Simulation summary

| Crystal | Space group | System | Theory | Remark | ω_max(Γ) [cm-1] | lab value |
|---|---|---|---|---|---|---|
| Ni1 Y1 Zn4 | R3m, No. 160 | - | hybrid DFT (HSE06) | without LO-TO splitting | 266 | - |
| As1 B2 In2 P3 | P3m1, No. 156 | - | DFT (r2SCAN) | without LO-TO splitting | 832 | - |
| Cu3 Nb1 Ru3 Ta2 Ti3 | Cmm2, No. 35 | - | DFT-PBEsol | without LO-TO splitting | 291 | - |
| N2 O2 S2 Se1 | C2/c, No. 15 | at 1.5 GPa | rVV10 | without LO-TO splitting | 1118 | - |
| Ge2 W1 | I4/mmm, No. 139 | -0.5% uniaxial strain along [110] | PET-MAD-S 1.6 (machine-learned potential) | without LO-TO splitting | 265 | - |
| Pd1 Pt1 Te2 | Pmmm, No. 47 | - | PET-OMat-S (machine-learned potential) | without LO-TO splitting | 212 | - |
| B1 Ca1 Ni3 | P4mm, No. 99 | - | DFT-PBEsol | without LO-TO splitting | 521 | - |
| K1 Na2 O4 V1 | I-42m, No. 121 | at 5 GPa | vdW-DF3-opt2 | without LO-TO splitting | 828 | - |
| Cs1 H1 Sn1 | P2₁/m, No. 11 | - | DFT-PBEsol | without LO-TO splitting | 1505 | - |
| GeSn2 | P3m1 | +3% uniaxial strain along [0001] | DFT-PBEsol | without LO-TO splitting | 213 | - |
| Ag2 F6 Sn1 | P-31m, No. 162 | - | r2SCAN+D3(BJ)-ATM | without LO-TO splitting | 568 | - |
| ZB GaAs | - | +2.25% shear strain between [110] and [001] | PET-OMat-S (machine-learned potential) | without LO-TO splitting | 255 | unstrained GaAs (F-43m): highest zone-centre phonon 269 cm⁻¹ (far-infrared ellipsometry) |
| B2 Co1 Ir1 Sr1 | I-4m2, No. 119 | - | DFT-PBEsol | without LO-TO splitting | 679 | - |
| Rh1 Ta2 V1 | P4/mmm, No. 123 | - | PET-OMat-S (machine-learned potential) | without LO-TO splitting | 279 | - |
| Zr2Ni2Sn | Cmmm | - | DFT (LDA) | without LO-TO splitting | 265 | - |
| Cd2 Ir3 Zr2 | R-3m, No. 166 | -1.2% uniaxial strain along [1-100] | DFT-PBEsol | without LO-TO splitting | 207 | - |
| Ba1 Cd1 O1 Po1 | P6₃mc, No. 186 | +2.25% biaxial strain in the (10-10) plane | DFT (r2SCAN) | without LO-TO splitting | 483 | - |
| Al2 Mg1 S4 | P-42m, No. 111 | - | DFT-PBEsol | without LO-TO splitting | 485 | - |
| Na3MnH6 | R-3 | -3.6% biaxial strain in the (11-20) plane, other dimensions held | CHGNet 0.3.0 (machine-learned potential) | without LO-TO splitting | 2025 | - |
| Cl1 I3 Ti1 | P6₃mc, No. 186 | at 1.5 GPa | r2SCAN+D3(BJ) | without LO-TO splitting | 463 | - |
| Co1 Nb2 Ni3 | R-3m, No. 166 | - | HSE03 | without LO-TO splitting | 394 | - |
| Mn3Pb | Pm-3m | - | SevenNet-0 (machine-learned potential) | not the ground state; without LO-TO splitting | 192 | - |
| Cd1 P2 Pb1 | I-42d, No. 122 | - | DFT-PBEsol | without LO-TO splitting | 306 | - |
| Mg1 Pb1 Sn1 Te3 | Imm2, No. 44 | - | AM05 | without LO-TO splitting | 190 | - |